Calculations on AgInMg2S4 [Pmn21] with HSE06 hybrid DFT yield a highest Γ-point phonon frequency without LO–TO splitting (HSE06) of 359 cm⁻¹, a maximum IR mode intensity calculated with HSE06 of 509 km/mol per formula unit, a ΣI_IR/V (all modes, HSE06) of 13.56 km/mol per Å³, a relative contribution of the most intense peak to the total infrared intensity at the HSE06 level of 20 % and a position of the strongest IR peak (HSE06) of 331 cm⁻¹. With HSE06 hybrid DFT, we obtain for Ca3IrO6 [R-3] a highest Γ-point phonon frequency without LO–TO splitting (HSE06) of 759 cm⁻¹, a maximum IR mode intensity calculated with HSE06 of 2693 km/mol per formula unit, a ΣI_IR/V (all modes, HSE06) of 69.50 km/mol per Å³ and a relative contribution of the most intense peak to the total infrared intensity at the HSE06 level of 28 %. Calculations on AgCl6Rb2Sc [Fm-3m] with HSE06 hybrid DFT yield a highest Γ-point phonon frequency without LO–TO splitting (HSE06) of 302 cm⁻¹. With HSE06+D3, we obtain for brookite (O2Ti) a highest Γ-point phonon frequency without LO–TO splitting (HSE06) of 902 cm⁻¹, a Raman scattering efficiency of the strongest peak above 50 cm⁻¹ (HSE06) of 996.1 10⁻⁹ per cm and steradian, a fraction of the total integrated Raman intensity in the strongest peak (HSE06) of 23 %, a HSE06-calculated total Raman efficiency S_tot for shifts above 50 cm⁻¹ without LO lines of 4286.0 10⁻⁹ per cm and steradian and a frequency of the highest-intensity Raman-active mode at the HSE06 level of 159 cm⁻¹. Measurements on O2Ti (rutile, P42/mnm) find a highest zone-centre phonon of 826 cm⁻¹ (Raman-active B2g mode). Calculations on AgGaS4Zn2 [I-42m] with HSE06 hybrid DFT yield a highest Γ-point phonon frequency without LO–TO splitting (HSE06) of 361 cm⁻¹, a HSE06 Raman efficiency of the most intense line between 150 and 450 cm⁻¹ of 224.8 10⁻⁹ per cm and steradian, a total Raman scattering efficiency in the 150–450 cm⁻¹ range (HSE06, LO modes excluded) of 625.2 10⁻⁹ per cm and steradian and an integrated intensity of the strongest Raman peak between 150 and 450 cm⁻¹ relative to the whole spectrum (HSE06) of 31 %. With HSE06 hybrid DFT, we obtain for Mg6GeO8 [Fm-3m] a highest Γ-point phonon frequency without LO–TO splitting (HSE06) of 645 cm⁻¹, a maximum IR mode intensity calculated with HSE06 of 5598 km/mol per formula unit, a ΣI_IR/V (all modes, HSE06) of 60.11 km/mol per Å³, a relative contribution of the most intense peak to the total infrared intensity at the HSE06 level of 63 % and a position of the strongest IR peak (HSE06) of 411 cm⁻¹. Calculations on S2W [R3m] with HSE06+D3 yield a highest Γ-point phonon frequency without LO–TO splitting (HSE06) of 463 cm⁻¹, a Raman scattering efficiency of the strongest peak above 50 cm⁻¹ (HSE06) of 2587.7 10⁻⁹ per cm and steradian, a fraction of the total integrated Raman intensity in the strongest peak (HSE06) of 56 % and a HSE06-calculated total Raman efficiency S_tot for shifts above 50 cm⁻¹ without LO lines of 4581.7 10⁻⁹ per cm and steradian. When S2W (P63/mmc) is measured, the highest zone-centre phonon is 438.3 cm⁻¹ (powder, 300 K, infrared reflectance). With HSE06+D3, we obtain for CrO6Pb3 [Cmc21] a highest Γ-point phonon frequency without LO–TO splitting (HSE06) of 979 cm⁻¹, a Raman scattering efficiency of the strongest peak above 50 cm⁻¹ (HSE06) of 1100.8 10⁻⁹ per cm and steradian, a fraction of the total integrated Raman intensity in the strongest peak (HSE06) of 23 %, a HSE06-calculated total Raman efficiency S_tot for shifts above 50 cm⁻¹ without LO lines of 4723.8 10⁻⁹ per cm and steradian and a frequency of the highest-intensity Raman-active mode at the HSE06 level of 911 cm⁻¹. With HSE06 hybrid DFT, we obtain for BiCo3Li2O8 [R-3m] a highest Γ-point phonon frequency without LO–TO splitting (HSE06) of 664 cm⁻¹, a maximum IR mode intensity calculated with HSE06 of 1315 km/mol per formula unit, a ΣI_IR/V (all modes, HSE06) of 47.43 km/mol per Å³ and a relative contribution of the most intense peak to the total infrared intensity at the HSE06 level of 20 %. With HSE06 hybrid DFT, we obtain for AgAlO2 [P63/mmc] a highest Γ-point phonon frequency without LO–TO splitting (HSE06) of 819 cm⁻¹, a Raman scattering efficiency of the strongest peak above 50 cm⁻¹ (HSE06) of 234.7 10⁻⁹ per cm and steradian, a HSE06-calculated total Raman efficiency S_tot for shifts above 50 cm⁻¹ without LO lines of 253.9 10⁻⁹ per cm and steradian, a fraction of the total integrated Raman intensity in the strongest peak (HSE06) of 92 % and a frequency of the highest-intensity Raman-active mode at the HSE06 level of 716 cm⁻¹. In experiments on AgAlO2 (3-layer polytype, R-3m), the highest zone-centre phonon is 711 cm⁻¹ (powder, Raman). Calculations on CsPbF3 [R3c] with HSE06 hybrid DFT yield a highest Γ-point phonon frequency without LO–TO splitting (HSE06) of 402 cm⁻¹, a maximum IR mode intensity calculated with HSE06 of 772 km/mol per formula unit, a ΣI_IR/V (all modes, HSE06) of 13.49 km/mol per Å³, a relative contribution of the most intense peak to the total infrared intensity at the HSE06 level of 50 % and a position of the strongest IR peak (HSE06) of 150 cm⁻¹. Calculations on Br2Cd3 [Fddd] with HSE06+D3 yield a highest Γ-point phonon frequency without LO–TO splitting (HSE06) of 220 cm⁻¹. Calculations on SrNi2(PO4)2 [P-1] with HSE06 hybrid DFT yield a highest Γ-point phonon frequency without LO–TO splitting (HSE06) of 1167 cm⁻¹, a Raman scattering efficiency of the strongest peak above 50 cm⁻¹ (HSE06) of 32.8 10⁻⁹ per cm and steradian, a HSE06-calculated total Raman efficiency S_tot for shifts above 50 cm⁻¹ without LO lines of 150.7 10⁻⁹ per cm and steradian, a fraction of the total integrated Raman intensity in the strongest peak (HSE06) of 22 % and a frequency of the highest-intensity Raman-active mode at the HSE06 level of 970 cm⁻¹. Calculations on Sr2NiMoO6 [I4/m] with HSE06 hybrid DFT yield a highest Γ-point phonon frequency without LO–TO splitting (HSE06) of 844 cm⁻¹, a maximum IR mode intensity calculated with HSE06 of 3261 km/mol per formula unit, a ΣI_IR/V (all modes, HSE06) of 95.99 km/mol per Å³, a relative contribution of the most intense peak to the total infrared intensity at the HSE06 level of 28 % and a position of the strongest IR peak (HSE06) of 605 cm⁻¹. With HSE06 hybrid DFT, we obtain for Ag2CoCuO4 [P2/m] a highest Γ-point phonon frequency without LO–TO splitting (HSE06) of 653 cm⁻¹, a maximum IR mode intensity calculated with HSE06 of 1050 km/mol per formula unit, a ΣI_IR/V (all modes, HSE06) of 37.02 km/mol per Å³, a relative contribution of the most intense peak to the total infrared intensity at the HSE06 level of 31 % and a position of the strongest IR peak (HSE06) of 545 cm⁻¹. With HSE06 hybrid DFT, we obtain for CdNi2O4 [I41/amd] a highest Γ-point phonon frequency without LO–TO splitting (HSE06) of 711 cm⁻¹, a maximum IR mode intensity calculated with HSE06 of 2100 km/mol per formula unit, a ΣI_IR/V (all modes, HSE06) of 50.64 km/mol per Å³, a relative contribution of the most intense peak to the total infrared intensity at the HSE06 level of 54 % and a position of the strongest IR peak (HSE06) of 542 cm⁻¹. Calculations on Cu3S3Tm [R-3] with HSE06 hybrid DFT yield a highest Γ-point phonon frequency without LO–TO splitting (HSE06) of 330 cm⁻¹, a HSE06 Raman efficiency of the most intense line between 150 and 450 cm⁻¹ of 508.1 10⁻⁹ per cm and steradian, a total Raman scattering efficiency in the 150–450 cm⁻¹ range (HSE06, LO modes excluded) of 918.5 10⁻⁹ per cm and steradian, an integrated intensity of the strongest Raman peak between 150 and 450 cm⁻¹ relative to the whole spectrum (HSE06) of 17 % and a position of the strongest Raman peak between 150 and 450 cm⁻¹ (HSE06) of 320 cm⁻¹. With HSE06 hybrid DFT, we obtain for GdKS2 [R-3m] a highest Γ-point phonon frequency without LO–TO splitting (HSE06) of 266 cm⁻¹. Calculations on hexagonal HgO with HSE06+D3 yield a highest Γ-point phonon frequency without LO–TO splitting (HSE06) of 629 cm⁻¹, a relative contribution of the most intense peak to the total infrared intensity at the HSE06 level of 48 %, a maximum IR mode intensity calculated with HSE06 of 374 km/mol per formula unit, a ΣI_IR/V (all modes, HSE06) of 24.10 km/mol per Å³ and a position of the strongest IR peak (HSE06) of 601 cm⁻¹. With HSE06+D3, we obtain for Bi2S4Sr3Te2 [R-3m] a highest Γ-point phonon frequency without LO–TO splitting (HSE06) of 284 cm⁻¹, a relative contribution of the most intense peak to the total infrared intensity at the HSE06 level of 29 %, a maximum IR mode intensity calculated with HSE06 of 1674 km/mol per formula unit and a ΣI_IR/V (all modes, HSE06) of 18.89 km/mol per Å³. With HSE06+D3, we obtain for B4Mg [Pnma] a highest Γ-point phonon frequency without LO–TO splitting (HSE06) of 1195 cm⁻¹, a relative contribution of the most intense peak to the total infrared intensity at the HSE06 level of 28 %, a maximum IR mode intensity calculated with HSE06 of 396 km/mol per formula unit, a ΣI_IR/V (all modes, HSE06) of 33.24 km/mol per Å³ and a position of the strongest IR peak (HSE06) of 148 cm⁻¹. Calculations on O4PbSn [I-4] with HSE06 hybrid DFT (remark: relaxed again to a c axis 15% longer than its try's) yield a highest Γ-point phonon frequency without LO–TO splitting (HSE06) of 792 cm⁻¹, a maximum IR mode intensity calculated with HSE06 of 1761 km/mol per formula unit, a ΣI_IR/V (all modes, HSE06) of 27.24 km/mol per Å³, a relative contribution of the most intense peak to the total infrared intensity at the HSE06 level of 45 % and a position of the strongest IR peak (HSE06) of 717 cm⁻¹. Calculations on LiSnI3 [Cmc21] with HSE06+D3 yield a highest Γ-point phonon frequency without LO–TO splitting (HSE06) of 242 cm⁻¹, a relative contribution of the most intense peak to the total infrared intensity at the HSE06 level of 22 %, a maximum IR mode intensity calculated with HSE06 of 257 km/mol per formula unit and a ΣI_IR/V (all modes, HSE06) of 6.87 km/mol per Å³. Calculations on S3Sb2 [R-3m] with HSE06+D3 yield a highest Γ-point phonon frequency without LO–TO splitting (HSE06) of 307 cm⁻¹, a relative contribution of the most intense peak to the total infrared intensity at the HSE06 level of 93 %, a maximum IR mode intensity calculated with HSE06 of 6200 km/mol per formula unit, a ΣI_IR/V (all modes, HSE06) of 57.77 km/mol per Å³ and a position of the strongest IR peak (HSE06) of 85 cm⁻¹. With HSE06 hybrid DFT, we obtain for CuKS [Pnma] a highest Γ-point phonon frequency without LO–TO splitting (HSE06) of 412 cm⁻¹, a HSE06 Raman efficiency of the most intense line between 150 and 450 cm⁻¹ of 37.2 10⁻⁹ per cm and steradian, a total Raman scattering efficiency in the 150–450 cm⁻¹ range (HSE06, LO modes excluded) of 73.6 10⁻⁹ per cm and steradian and an integrated intensity of the strongest Raman peak between 150 and 450 cm⁻¹ relative to the whole spectrum (HSE06) of 33 %. Calculations on Ag2CrF8 [P-1] with HSE06 hybrid DFT (remark: relaxed again into space group C2/m) yield a highest Γ-point phonon frequency without LO–TO splitting (HSE06) of 667 cm⁻¹, a maximum IR mode intensity calculated with HSE06 of 1438 km/mol per formula unit, a ΣI_IR/V (all modes, HSE06) of 33.61 km/mol per Å³ and a relative contribution of the most intense peak to the total infrared intensity at the HSE06 level of 29 %. With HSE06 hybrid DFT, we obtain for MgZnTi2O6 [R3] a highest Γ-point phonon frequency without LO–TO splitting (HSE06) of 722 cm⁻¹, a maximum IR mode intensity calculated with HSE06 of 2328 km/mol per formula unit, a ΣI_IR/V (all modes, HSE06) of 113.68 km/mol per Å³ and a relative contribution of the most intense peak to the total infrared intensity at the HSE06 level of 20 %. Calculations on KTbTe3Zn [Cmcm] with HSE06 hybrid DFT yield a highest Γ-point phonon frequency without LO–TO splitting (HSE06) of 187 cm⁻¹, a Raman scattering efficiency of the strongest peak above 50 cm⁻¹ (HSE06) of 647.0 10⁻⁹ per cm and steradian, a HSE06-calculated total Raman efficiency S_tot for shifts above 50 cm⁻¹ without LO lines of 1548.7 10⁻⁹ per cm and steradian, a fraction of the total integrated Raman intensity in the strongest peak (HSE06) of 42 % and a frequency of the highest-intensity Raman-active mode at the HSE06 level of 123 cm⁻¹. With HSE06 hybrid DFT, we obtain for RbKSn2O3 [R-3m] a highest Γ-point phonon frequency without LO–TO splitting (HSE06) of 714 cm⁻¹. With HSE06 hybrid DFT, we obtain for CoCu2O5Si [C2/m] a highest Γ-point phonon frequency without LO–TO splitting (HSE06) of 968 cm⁻¹, a maximum IR mode intensity calculated with HSE06 of 891 km/mol per formula unit, a ΣI_IR/V (all modes, HSE06) of 50.60 km/mol per Å³ and a relative contribution of the most intense peak to the total infrared intensity at the HSE06 level of 17 %. With HSE06 hybrid DFT, we obtain for S4Sn3Sr [Pm] a highest Γ-point phonon frequency without LO–TO splitting (HSE06) of 301 cm⁻¹, a Raman scattering efficiency of the strongest peak above 50 cm⁻¹ (HSE06) of 11977.1 10⁻⁹ per cm and steradian, a HSE06-calculated total Raman efficiency S_tot for shifts above 50 cm⁻¹ without LO lines of 44224.8 10⁻⁹ per cm and steradian, a fraction of the total integrated Raman intensity in the strongest peak (HSE06) of 27 % and a frequency of the highest-intensity Raman-active mode at the HSE06 level of 170 cm⁻¹. Calculations on LaBi2O4I [P4/mmm] with HSE06 hybrid DFT yield a highest Γ-point phonon frequency without LO–TO splitting (HSE06) of 515 cm⁻¹, a maximum IR mode intensity calculated with HSE06 of 5464 km/mol per formula unit, a ΣI_IR/V (all modes, HSE06) of 52.03 km/mol per Å³, a relative contribution of the most intense peak to the total infrared intensity at the HSE06 level of 67 % and a position of the strongest IR peak (HSE06) of 244 cm⁻¹.